{"compound": "ordered Hf0.5Ti0.5O2", "space_group": "Pmn2_1", "method": "HSE06", "theoretical largest gap near E_F [eV]": 4.976, "theoretical highest occupied to lowest unoccupied eigenvalue gap [eV]": 4.976, "observed": "Hf0.5Ti0.5O2 (orthorhombic, Pbcn): optical gap = 3.42 eV (nanostructure, nanocrystalline sputtered film, allowed indirect transition, optical transmission)"}
{"compound": "TiSiO4", "space_group": "Cmmm", "method": "HSE06", "theoretical largest gap near E_F [eV]": 2.641, "theoretical highest occupied to lowest unoccupied eigenvalue gap [eV]": 2.641}
{"compound": "GaAl2As3", "space_group": "P3m1", "method": "PBE0@PBE", "theoretical largest gap near E_F [eV]": 2.307, "theoretical highest occupied to lowest unoccupied eigenvalue gap [eV]": 2.307}
{"compound": "ordered In0.5Al0.5N", "space_group": "Pmc2_1", "system": "(001) biaxial strain ε_∥ = +0.8%, ordered-cell indexing", "method": "revPBE+D3(BJ)", "theoretical largest gap near E_F [eV]": 1.379, "theoretical highest occupied to lowest unoccupied eigenvalue gap [eV]": 1.379, "observed": "In0.5Al0.5N (alloy, wurtzite, P63mc): optical gap = 2.56 eV (film, sputtered on sapphire, degenerate n-type 10^20-10^21 cm-3, Burstein-Moss shifted)"}
{"compound": "GeSi2N4", "space_group": "Pm", "method": "rSCAN", "theoretical largest gap near E_F [eV]": 4.141, "theoretical highest occupied to lowest unoccupied eigenvalue gap [eV]": 4.141}
{"compound": "ScInAl2N4", "space_group": "R3m", "system": "S_N (next to 3 Al and 3 In), 1 out of 16", "method": "r2SCAN", "theoretical largest gap near E_F [eV]": 1.753, "theoretical highest occupied to lowest unoccupied eigenvalue gap [eV]": 0.000}
{"compound": "CaBi2O4", "space_group": "Imma", "method": "PBE", "theoretical largest gap near E_F [eV]": 1.728, "theoretical highest occupied to lowest unoccupied eigenvalue gap [eV]": 1.728}
{"compound": "B3NP2", "space_group": "Imm2", "system": "neutral B-on-P antisite, 30-atom cell", "method": "GFN1-xTB (tight binding)", "remark": "doubtful", "theoretical largest gap near E_F [eV]": 1.805}
{"compound": "Cd3Zn3S5Te", "space_group": "P3m1", "system": "Cu_Zn (site 1 of 3), 1 out of 9", "method": "r2SCAN", "theoretical largest gap near E_F [eV]": 1.043, "theoretical highest occupied to lowest unoccupied eigenvalue gap [eV]": 0.000}
{"compound": "half-Heusler TiPtGe", "space_group": "F-43m", "system": "Ti_i^0, 48-atom host supercell", "method": "PBEsol", "remark": "doubtful: the moment doesn't fit the electron count, so bands are partly filled on this k-mesh", "theoretical largest gap near E_F [eV]": 0.531, "theoretical highest occupied to lowest unoccupied eigenvalue gap [eV]": 0.000}
{"compound": "ordered Si0.5Ge0.5", "space_group": "P1", "method": "HSE06@PBE", "theoretical largest gap near E_F [eV]": 1.123, "theoretical highest occupied to lowest unoccupied eigenvalue gap [eV]": 1.123, "observed": "Si0.5Ge0.5 (alloy, amorphous): optical gap = 1.45 eV (film, hydrogenated a-Si,Ge:H, about 50 at.% Ge, glow discharge, Tauc plot)"}
{"compound": "GeSb2Te4", "space_group": "R3m", "method": "PBE", "theoretical largest gap near E_F [eV]": 0.250, "theoretical highest occupied to lowest unoccupied eigenvalue gap [eV]": 0.250}
{"compound": "BaCaF2Cl2", "space_group": "P4mm", "method": "PBE", "theoretical largest gap near E_F [eV]": 5.043, "theoretical highest occupied to lowest unoccupied eigenvalue gap [eV]": 5.043}
{"compound": "wurtzite SiC", "system": "V_C^0, 36-atom host supercell", "method": "HSEsol", "remark": "doubtful: the moment doesn't fit the electron count, so bands are partly filled on this k-mesh", "theoretical largest gap near E_F [eV]": 1.603, "theoretical highest occupied to lowest unoccupied eigenvalue gap [eV]": 0.000, "net spin magnetisation per cell [Bohr magnetons]": 1.494, "highest spin magnetic moment among all atomic sites [Bohr magnetons]": 0.203, "observed": "undoped SiC (2H, P63mc): band gap = 3.2 eV"}
{"compound": "MgZn3O4", "space_group": "P3m1", "system": "under -2% of biaxial strain in the (0001) plane", "method": "PBE", "theoretical largest gap near E_F [eV]": 1.380, "theoretical highest occupied to lowest unoccupied eigenvalue gap [eV]": 1.380, "observed": "MgZn3O4 (alloy, P63mc): band gap = 3.83 eV (film, optical absorption)"}
{"compound": "ordered Hf0.75Ti0.25O2", "space_group": "Fmm2", "system": "Ta_Hf (4-fold site), 1 out of 6", "method": "RPBE", "theoretical largest gap near E_F [eV]": 3.269, "theoretical highest occupied to lowest unoccupied eigenvalue gap [eV]": 0.000}